Computed values

Compound	Space group	Case	Method	Remark	Result	experiment
Bi1 F6 N1 O2	Cmmm, no. 65	pressurized to 6 GPa	rVV10	doubtful: it relaxed to a cell whose proportions differ from the given one's by over 8%	softest optical mode frequency at q = 0 (negative if unstable) -69.15 cm⁻¹	-
scandium(III) telluride (Sc2Te3)	R-3c, no. 167	-	PBEsol	-	formation enthalpy -1.19 eV per atom	-
Br2 H1 K1	R-3m, no. 166	-1.2% [1-100] uniaxial strain	PET-OMat-S (machine-learned potential)	-	softest optical mode frequency at q = 0 (negative if unstable) 50.76 cm⁻¹	-
In3 N7 Sc4	Immm, no. 71	-	r2SCAN	-	cell volume per atom 11.9 Å³/atom	-
C3 N1 Ru2 Ti2	Cmmm, no. 65	-	HSE12s	-	calculated band-gap energy 0.00 eV	-
TlPSSe2	Immm	-	PET-OMAD-S (machine-learned potential)	-	formation enthalpy -0.22 eV per atom	-
Ge2N2O	Cmc21	-0.8% biaxial strain in the (001) plane	PET-OMat-S (machine-learned potential)	-	cell volume per atom 14.1 Å³/atom	unstrained Ge2N2O (Cmc21): volume = 13.68 Å³/atom (diffraction)
Si7 Sn1	I-42m, no. 121	pressurized to 1 GPa	PBEsol	-	softest optical mode frequency at q = 0 (negative if unstable) 98.35 cm⁻¹; lattice thermal conductivity (κ_xx + κ_yy + κ_zz)/3 at 300 K 33.53 W/(m K); lattice contribution to the thermal conductivity normal to the c axis at 300 K 35.59 W/(m K); c-axis component of the lattice thermal conductivity tensor at 300 K 29.41 W/(m K); isotopically pure lattice thermal conductivity κ_pure at 300 K, averaged over x, y and z 35.99 W/(m K)	-
C1 Si3	P6_3mc, no. 186	using the Ge3C cell parameters	r2SCAN	-	nearest-neighbor distance averaged over all atoms 2.117 Å; average Si-site bond length (first coordination sphere) 2.239 Å	-
Au1 In1 Zr1	P6_3/mmc, no. 194	-	r2SCAN	-	DOS near E_F (about ±0.2 eV) 0.320 states/eV per atom; direction-averaged Drude plasma frequency 3.759 eV; intraband plasma frequency ω_p (E ∥ ab) 3.816 eV; bare c-axis plasma frequency ω_p,c 3.643 eV; direction-averaged ρλ 21.68 10⁻¹⁶ Ω m²; ρ_0λ within the basal plane 20.46 10⁻¹⁶ Ω m²	-
Br1 Cs2 I1 Li2 O1	I4mm, no. 107	-	DSH	-	calculated smallest direct gap 4.728 eV	-
Pd1 Pt1 Ti6	Pm-3, no. 200	-	LDA	-	DOS near E_F (about ±0.2 eV) 1.261 states/eV per atom	-
MgZrAuAg	F-43m	-	PBEsol	-	K_0 117 GPa	-
SrGaB2O6	R-3	+1% biaxial strain in the (0001) plane	HSE06	-	calculated band-gap energy 0.00 eV	-
Zr2C	C2/m	-	r2SCAN+rVV10	-	DOS near E_F (about ±0.4 eV) 0.554 states/eV per atom	-
Cd2 S1 Te1	P3m1, no. 156	-	AM05	-	cell volume per atom 29.8 Å³/atom	-